First-principles data

1. rhombohedral MnSe (No. 166), biaxial ε∥ = -0.75%, (0001) plane: GGA-PBEsol max. atomic spin moment ms 4.059 Bohr magnetons
2. CuCrS2 (R-3m): GGA-PBE max. atomic spin moment ms 2.964 Bohr magnetons [measured: CuCrS2 (R3m): ordered moment = 2.37 μB (for Cr, by neutron diffraction)]
3. trigonal Mn3Co6Ga2Ge (No. 164): GGA-PBE max. atomic spin moment ms 2.845 Bohr magnetons
4. rhombohedral ScBi2FeO6 (No. 146), +1.2% strain applied along the [0001] axis: PBEsol+U max. atomic spin moment ms 4.183 Bohr magnetons
5. tetragonal CuMnSb (No. 119), biaxial ε∥ = +2%, (100) plane: GGA-PBE max. atomic spin moment ms 3.953 Bohr magnetons, E_strained − E_unstrained 5.982 meV per atom, mean in-plane stress σ∥ (positive = tensile) 2.434 GPa [measured: unstrained CuMnSb (cubic half-Heusler, F-43m): ordered moment = 3.95 μB (for Mn)]
6. tetragonal KLaRu2O6 (No. 123): SCAN (remark: doubtful) max. atomic spin moment ms 0.028 Bohr magnetons
7. VSnSe4, sheet: HSE (remark: doubtful) max. atomic spin moment ms 1.380 Bohr magnetons
8. Ag5CrF8 (R-3m): PBE+U max. atomic spin moment ms 2.930 Bohr magnetons
9. ilmenite NiTiO3, biaxial ε∥ = +2.4%, (0001) plane: GGA-PBE max. atomic spin moment ms 1.534 Bohr magnetons, E_strained − E_unstrained 12.80 meV per atom, mean in-plane stress σ∥ (positive = tensile) 8.431 GPa [measured: unstrained NiTiO3 (R-3): ordered moment = 2.3 μB (for Ni, neutron diffraction)]
10. rhombohedral Mg4MnO5 (No. 166), uniaxial strain ∥ [0001]: +1.6%, transverse dimensions constant: PBEsol+U max. atomic spin moment ms 4.653 Bohr magnetons
11. trigonal Ba3Sr2Mn5O15 (No. 164): r²SCAN max. atomic spin moment ms 2.790 Bohr magnetons
12. Cs3NiF6 (P-1): r²SCAN max. atomic spin moment ms 2.210 Bohr magnetons
13. monoclinic VSe2O6 (No. 14): PBE+U max. atomic spin moment ms 1.020 Bohr magnetons
14. triclinic CuFePt2F12 (No. 2): r²SCAN max. atomic spin moment ms 3.904 Bohr magnetons
15. Na2MnCl4 (Pbam), spins ferromagnetic: r²SCAN max. atomic spin moment ms 4.542 Bohr magnetons
16. triclinic Fe6MoO12 (No. 1): PBE+U max. atomic spin moment ms 4.280 Bohr magnetons
17. monoclinic La2NiSnO6 (No. 14), ε_biax = +1.5% in the (001) plane, all other strains zero: r2SCANh max. atomic spin moment ms 1.717 Bohr magnetons
18. tetragonal MnS (No. 119), ε_biax = -2.25% in the (001) plane, all other strains zero: GGA-PBEsol max. atomic spin moment ms 3.795 Bohr magnetons [measured: unstrained MnS (α, Fm-3m): ordered moment = 5 μB (for Mn, low temperature, neutron diffraction)]
19. trigonal Li2MnN2 (No. 164), +1.5% strain applied along the [1-100] axis: GGA-PBEsol max. atomic spin moment ms 2.503 Bohr magnetons, E_strained − E_unstrained 1.706 meV per atom, σ_uniaxial (tensile > 0) 4.417 GPa
20. rhombohedral Ba2LaRuO6 (No. 148): PW91 (remark: not the ground state) max. atomic spin moment ms 1.967 Bohr magnetons [measured: Ba2LaRuO6 (P-1): ordered moment = 1.96 μB (powder, for Ru, neutron diffraction)]
21. Ce3TaO6Cl3 (P63/m), +0.8% biaxial strain in the (0001) plane: GGA-PBEsol max. atomic spin moment ms 0.661 Bohr magnetons, E_strained − E_unstrained 1.033 meV per atom, mean in-plane stress σ∥ (positive = tensile) 1.704 GPa
22. tetragonal LaFeAl2O6 (No. 123): GGA-PBEsol max. atomic spin moment ms 3.866 Bohr magnetons
23. rhombohedral KBiVO4 (No. 148): PBE+U max. atomic spin moment ms 1.030 Bohr magnetons
24. monoclinic Tl2MnO2F (No. 12): PBE+U max. atomic spin moment ms 4.560 Bohr magnetons